Calculated properties

Within vdW-DF2, Hg$_3$Se$_2$Br$_2$ (C2/m) is found to have a cell parameter a of 18.750 Å, a unit-cell edge length b of 9.830 Å, a lattice parameter c of 10.229 Å and an interaxial angle β of 90.59 deg. When it is measured, a = 17.529, b = 9.408, c = 9.775 Å (on the paper's own axes).